Simulation summary

Within DFT (r2SCAN), Mn12Nd (I-4m2) is found to have a V/N of 16 Å^3/atom. Experiment gives Mn12Nd (I4/mmm) a volume of 13.87 Å³/atom (diffraction).
TiCoP (P21/m) was studied in DFT (r2SCAN), where its V/N equals 12 Å^3/atom.
Within DFT (r2SCAN), Ba2Cu2PtO6 (R-3m) is found to have a V/N of 14 Å^3/atom.
NaScH2P2O8 (Cc) was studied in DFT (r2SCAN), where its V/N equals 12 Å^3/atom. Experiment gives it a volume of 11.67 Å³/atom (293 K, diffraction).
CuPdMg2 (P4/mmm) was studied in DFT (r2SCAN), where its V/N equals 15 Å^3/atom.
Within r2SCAN+rVV10, Na2PbNp3S8 (R3m) is found to have a V/N of 28 Å^3/atom.
ULiCsI6 (P-31c) was studied in r2SCAN+U, where its V/N equals 51 Å^3/atom.
AlNb6Te (Pm-3) was studied in DFT (r2SCAN), where its V/N equals 18 Å^3/atom.
HgMn3Cl8 (R-3m) was studied in r2SCAN+U+rVV10, where its V/N equals 24 Å^3/atom.
C3H8INO2 (P21/c) was studied in r2SCAN+rVV10, where its V/N equals 11 Å^3/atom. Experiment gives C3H8INO2 (P21/c) a volume of 11.74 Å³/atom (100 K, diffraction).
C2H6ClCuSe (P2_1/c) was studied in r2SCAN+rVV10, where its V/N equals 12 Å^3/atom.
Within r2SCAN+rVV10, Sr2As (Pnnm) is found to have a V/N of 41 Å^3/atom.
Within DFT (r2SCAN), Ga9In2Ag (P4/mmm) is found to have a V/N of 20 Å^3/atom.
Within DFT (r2SCAN), CeSrNa2O4 (P2/m) is found to have a V/N of 15 Å^3/atom.
Within r2SCAN+U+rVV10, Rb2SrMnBr6 (Fm-3m) is found to have a V/N of 35 Å^3/atom.
FeHfGe (P-62m) was studied in DFT (r2SCAN), where its V/N equals 16 Å^3/atom.
AlCuBa2 (Amm2) was studied in DFT (r2SCAN), where its V/N equals 34 Å^3/atom.
Within DFT (r2SCAN), Co2Sc5Ge (I4/mcm) is found to have a V/N of 19 Å^3/atom.
Within DFT (r2SCAN), RbGa(HPO3)2 (P63mc) is found to have a V/N of 13 Å^3/atom.
Within DFT (r2SCAN), Al2Ni6Er3 (Im-3m) is found to have a V/N of 15 Å^3/atom.
Within DFT (r2SCAN), MoMg2CaN4 (Pmn2_1) is found to have a V/N of 14 Å^3/atom.
Within DFT (r2SCAN), La3PtIn11 (P4/mmm) is found to have a V/N of 26 Å^3/atom.
RaI2O6 (C2/c) was studied in DFT (r2SCAN), where its V/N equals 19 Å^3/atom.
NbCr3Na2Se8 (P2/m) was studied in DFT (r2SCAN), where its V/N equals 23 Å^3/atom.
Tm6Ni2Sn (Immm) was studied in DFT (r2SCAN), where its V/N equals 24 Å^3/atom.
Within DFT (r2SCAN), InZr2Y (P4/mmm) is found to have a V/N of 24 Å^3/atom.
PbFeZrP3O12 (R3c) was studied in r2SCAN+U, where its V/N equals 14 Å^3/atom.
Within DFT (r2SCAN), AlPd3Ti2 (Cmmm) is found to have a V/N of 15 Å^3/atom.
Within r2SCAN+rVV10, ordered Rb0.8Na0.2I (R-3m) is found to have a V/N of 45 Å^3/atom.
ReEuH9 (P6_3/mmc) was studied in DFT (r2SCAN), where its V/N equals 9 Å^3/atom.
MnYFrSe3 (Cmcm) was studied in r2SCAN+rVV10, where its V/N equals 31 Å^3/atom.
Pd2Pt8Ge (C2/m) was studied in DFT (r2SCAN), where its V/N equals 15 Å^3/atom.